DFT results

[r²SCAN+D3(BJ)] 21H-SiC [P3m1], +2% biaxial strain in the (0001) plane: average volume per atom = 10.6 A^3/atom [experimental value: unstrained SiC (R3m): volume 10.35 Å³/atom (diffraction)]